{"compound": "tetragonal Be3Ni6Si", "space_group": "P4/mmm", "method": "DFT (r2SCAN)", "density ρ [g/cm³]": 7.22, "E_compound − E_competing phases [meV per atom]": 15, "cohesive energy E_c [eV/atom]": 4.84, "DOS at the Fermi level [per eV per atom]": 0.28}
{"compound": "Co2F7", "space_group": "P1", "method": "r²SCAN+U", "formation energy from the elements [eV/atom]": -1.83}
{"compound": "orthorhombic MnCo2S4", "space_group": "Imma", "method": "DFT (PBE)", "mean atomic volume [Å^3/atom]": 15.2}
{"compound": "8H-silicon carbide", "method": "DFT (PBE)", "density ρ [g/cm³]": 3.17, "E_compound − E_competing phases [meV per atom]": 2, "cohesive energy E_c [eV/atom]": 6.41, "expt.": "SiC (hexagonal, P63mc): density = 3.2 g/cm³ (300 K); SiC (phase not stated): cohesive energy = 6.34 eV per atom (bulk 3D crystal)"}
{"compound": "tetragonal AlUPa2", "space_group": "P42/mmc", "method": "DFT (r2SCAN)", "density ρ [g/cm³]": 13.37, "E_compound − E_competing phases [meV per atom]": 91, "cohesive energy E_c [eV/atom]": 5.51, "DOS at the Fermi level [per eV per atom]": 1.67}
{"compound": "monoclinic ordered Hg0.5Cd0.5O", "space_group": "C2/m", "method": "r²SCAN+rVV10", "mean atomic volume [Å^3/atom]": 15.0, "expt.": "volume = 15.04 Å³/atom (diffraction)"}
{"compound": "hexagonal RhLiSi", "space_group": "P63/mmc", "method": "DFT (r2SCAN)", "mean atomic volume [Å^3/atom]": 12.8}
{"compound": "orthorhombic CrFeCl4", "space_group": "P21212", "method": "r²SCAN+U+rVV10", "max. atomic moment [μ_B]": 3.57, "magnetization [T]": 0.00, "ferromagnetic stabilization energy relative to the lowest competing magnetic order [meV per magnetic atom]": -28}